crystal & symmetry & expt. & method & cell volume per atom [Å3/atom] \\
\hline
BiTaO5 & P-1 & - & DFT-r2SCAN & 13 \\
ZnAlSiN$_3$ & P2$_1$ & - & DFT-r2SCAN & 10 \\
OsRh2Ir3 & Cmmm & - & DFT-r2SCAN & 14 \\
ReTeS & F$\bar{4}$3m & volume 21.11 Å³/atom (296 K, diffraction) & r2SCAN+rVV10 & 21 \\
Ta$_4$Ni$_{17}$Te$_4$ & P4mm & - & DFT-r2SCAN & 14 \\
Cs$_5$Nb$_{14}$O$_{20}$ & I4/mmm & - & DFT-PBEsol & 15 \\
MoAs2S & P-1 & - & HSE06+D3 & 19 \\
HfSn$_3$O$_8$ & P2/m & - & DFT-r2SCAN & 12 \\
Ba$_2$NF & R$\bar{3}$m & - & r2SCAN+rVV10 & 22 \\
KBe$_4$P$_3$ & Cmcm & - & DFT-r2SCAN & 15 \\
InNb$_2$MoO$_6$ & Amm2 & - & DFT-r2SCAN & 15 \\
Ag$_2$SnTe$_2$S & Cmc2$_1$ & - & r2SCAN+rVV10 & 30 \\
LaUPt$_2$ & Pmmn & - & DFT-r2SCAN & 24 \\
SnClF$_2$ & Cm & - & r2SCAN+rVV10 & 19 \\
CsRbTaVN$_4$ & I$\bar{4}$ & - & r2SCAN+rVV10 & 19 \\
Hg$_4$CdTe$_5$ & P3m1 & - & r2SCAN+rVV10 & 35 \\
PbCu$_{16}$Hg$_8$Si$_7$Te$_{32}$ & P$\bar{4}$2m & - & HSEsol & 28 \\
Bi$_2$Ge$_3$Te$_6$ & P6$_3$mc & Bi2Ge3Te6 (R3m): volume 28.37 Å³/atom (diffraction) & optB86b-vdW & 31 \\
NdZnAsO & R$\bar{3}$m & - & DFT-HSE06 & 19 \\
ZnBe$_3$Te$_4$ & Pmn2$_1$ & - & DFT-r2SCAN & 24 \\
La$_3$InHf$_5$Se$_3$S$_{10}$ & C2/m & - & DFT-r2SCAN & 24 \\
AlZrTe$_2$ & P$\bar{3}$m1 & - & DFT-r2SCAN & 27 \\
CdZnGe$_2$P$_4$ & I$\bar{4}$ & - & DFT-r2SCAN & 21 \\
BiCmV$_6$O$_{18}$ & P1 & - & DFT-r2SCAN & 15 \\